At the PET-MAD-S 1.6 (machine-learned potential) level, intermetallic HfTaV (Imma) shows a compression modulus of 131 GPa.
According to PBEsol, BaSrSi4 (Immm) has an isotropic aggregate VP of 4.785 km s⁻¹, a polycrystalline transverse sound velocity of 2.660 km s⁻¹ and a Debye temperature from elastic constants of 308.2 K.
According to SevenNet-l3i5 (machine-learned potential), intermetallic HfIrRhNi (Pmmm) has an isotropic shear modulus μ (Hill approximation) of 70.21 GPa, an E_VRH of 189.2 GPa, a ν_VRH of 0.348, an isotropic aggregate VP of 4.509 km s⁻¹, a polycrystalline transverse sound velocity of 2.179 km s⁻¹ and a Debye temperature from elastic constants of 296.0 K.
According to LDA, diamond-cubic Ge (Fd-3m) has an average DOS within approximately ±0.2 eV of the Fermi level of 0.017 states/eV per atom, an isotropic shear modulus μ (Hill approximation) of 50.44 GPa, an E_VRH of 122.8 GPa, a single-crystal elastic constant C11 of 121.7 GPa, a single-crystal elastic constant C12 of 47.51 GPa and a single-crystal elastic constant C44 of 61.96 GPa. In experiments on it, the shear modulus is 55.3 GPa, the Young's modulus is 130.3 GPa (cubic, 298 K), the C11 is 128.5 GPa (single crystal, 298 K, adiabatic), the C12 is 48.3 GPa (single crystal, 298 K, adiabatic) and the C44 is 67.1 GPa (diamond structure).
According to MACE-MPA-0 (machine-learned potential), the copper zinc telluride CuZn₃Te₄ (P4̄3m) (biaxial ε∥ = +2%, (110) plane) has a total energy per atom referenced to zero strain of 4.986 meV/atom and an average of the two in-plane principal stresses (tension taken as positive) of 1.364 GPa.
According to PBEsol, MgZn4Se3Te2 (R3m) (+2% biaxial strain in the (0001) plane) has a total energy per atom referenced to zero strain of 6.240 meV/atom and an average of the two in-plane principal stresses (tension taken as positive) of 1.912 GPa.
According to r²SCAN, intermetallic Hf₂RuCu (Fm3̄m) (uniaxially strained by +1.6% along [110], zero transverse strain) (remark: without LO-TO splitting) has a top zone-centre optical mode of 159 cm-1.
According to vdW-DF-cx, Ba₂SrPbTe₃S (Pm) has a calculated energy band gap of 2.21 eV.
At the HSE06 level, the chromium aluminum boride Cr₂AlB (P6₃/mmc) (uniaxially strained by +0.8% along [112̄0]) shows a calculated energy band gap of 0.00 eV.
At the sX-LDA level, the molybdenum bromide MoBr₆ (R3̄) (at 2 gigapascals) shows a calculated minimum direct band gap of 0.288 eV.
At the HSE06 level, CdHe₂SnF₆ (Fm3̄m) (remark: doubtful) shows a hole effective mass (harmonic mean over directions) of 0.954 m₀.
According to PBEsol, AlInSiS (Cc) has an average volume per atom of 24.0 A^3/atom.
At the PBEsol level, intermetallic TiRhCuGa (F4̄3m) (biaxial ε∥ = -2.4%, (111) plane) shows a lowest optical-branch frequency at the BZ center (negative for an imaginary mode) of 112.5 cm-1.
According to HSE06, chalcopyrite zinc silicon diphosphide has a calculated energy band gap of 2.00 eV. As measured, it has a band gap of 2.08 eV (300 K, pseudodirect, reflectance spectra).
According to optB88-vdW, SnSi6C2Ge5 (R3m) has an average DOS within approximately ±0.4 eV of the Fermi level of 0.072 states/eV per atom.
At the PBEsol level, beta-Si3N4 (P63/m) (+3.38% shear strain between [0001] and [1-100]) shows a lowest optical-branch frequency at the BZ center (negative for an imaginary mode) of 174.2 cm-1, a ⟨ε∞⟩ of 4.324 and an isotropically averaged refractive index n(λ → ∞) of 2.079. When unstrained Si3N4 (P63/m) is measured, the electronic permittivity is 4. When unstrained Si3N4 (β, P63/m) is measured, the refractive index is 2.05 (at 589 nm, in the basal plane).